compound	space group	system	functional	remark	result	observed
SnGeSSe	No. 160	neutral Sn vacancy, 28-atom cell, from the pure elements	r2SCAN meta-GGA	-	formation energy 0.64 eV	-
InGa2P3	Cmc21	(110) surface, 11.6 Å film	r2SCAN meta-GGA	-	surface energy 0.71 J/m²	-
NaCu2	Fd-3m	neutral Na vacancy, 48-atom cell, Cu-rich	DFT (PBEsol)	doubtful	formation energy 1.60 eV	-
Al$_2$SeS	No. 160	-	PBE+D3(BJ)	-	calculated smallest direct gap 2.444 eV	-
iron(III) bromide	No. 148	-	rev-vdW-DF2	-	volume 27.0 Å³ per atom	-
Mg$_3$CdS$_2$Se$_2$	No. 35	-	DFT (PBEsol)	-	formation energy -1.13 eV per atom	-
LiO$_4$Br	-	S atom occupying a Br lattice site in a sheet, 1 in 4	PET-OMat-S (machine-learned potential)	-	substitution energy -6.34 eV	-
CdHgS2	R3m	(11-20) surface, 10.5 Å film	DFT (PBEsol)	-	calculated smallest direct gap 0.937 eV	-
half-Heusler RuTaSb	-	Ir atom occupying a Ru lattice site, 1 in 8	r2SCAN meta-GGA	doubtful	substitution energy 0.35 eV	-
InAlN2	I-42d	-	DFT (PBE)	-	calculated widest gap near the Fermi level 1.295 eV; calculated gap between filled and empty levels 1.295 eV	Al0.5In0.5N (alloy, wurtzite, P63mc): optical gap = 2.56 eV (film, sputtered on sapphire, degenerate n-type 10^20-10^21 cm-3, Burstein-Moss shifted)
NbTe4W	No. 187	Sb_Nb defect, 1 in every 4 substituted	DFT-LDA	doubtful: it includes the strain energy of another functional's geometry	substitution energy 2.55 eV	-
wurtzite GaAs	P63mc	(10-10) surface, 6.9 Å film	DFT-LDA	-	calculated band gap 1.02 eV	bulk GaAs (zincblende, F-43m): band gap = 1.42 eV (300 K, spectroscopic ellipsometry)
CuBr2	C2/m	under -0.8% of biaxial strain in the (001) plane	GFN1-xTB (tight binding)	-	density of states within about 0.4 eV of the Fermi level 0.880 states/eV per atom	-
InGaAsSb	No. 160	(11-20) slab, 4.3 Å film	PET-MAD-S 1.6+D3(BJ) (machine-learned potential)	-	surface energy 0.58 J/m²	-
NiCo$_2$Si$_6$	No. 71	neutral Si on the Co site, 36-atom cell, from the pure elements	PET-OMat-S (machine-learned potential)	-	formation energy 3.30 eV	-
Cu3Au-type LiAu$_3$	-	(111) slab, 4.6 Å film	DFT-LDA	doubtful: it includes the strain energy of another functional's geometry	surface energy 1.09 J/m²	-
CdZnS2	P3m1	Mn substituting for Zn (site 1 of 2), 1 in 8	SevenNet-l3i5 (machine-learned potential)	-	substitution energy 0.30 eV	-
SnSi$_4$	No. 12	P atom occupying a Si lattice site (site 2 of 4), 1 in 24	PW91	doubtful	calculated gap between filled and empty levels 0.000 eV	-
Al$_2$GaN$_3$	No. 71	neutral N vacancy (site 2 of 2), 30-atom cell, from the pure elements	DFT (PBE)	-	formation energy 4.18 eV	-
BiScO$_2$S	No. 187	neutral Sc vacancy, 30-atom cell, from the pure elements	r2SCAN meta-GGA	-	formation energy 10.37 eV	-
tin	-	film with its surfaces parallel to the (111) planes, about 8 Å thick, with Sb for the outermost Sn	DFT (PBE)	-	density of states within about 0.2 eV of the Fermi level 0.574 states/eV per atom	-
MoPBr	No. 186	-	DFT-LDA	-	formation energy -0.44 eV per atom	-
osmium	No. 194	(10-10) slab, 14.2 Å film	PBEsol+SOC	doubtful: it includes the strain energy of another functional's geometry	surface energy 3.83 J/m²	-
fcc Ir	Fm-3m	Pd substituting for Ir, 1 in 27	PET-OMat-S (machine-learned potential)	-	substitution energy 0.42 eV	-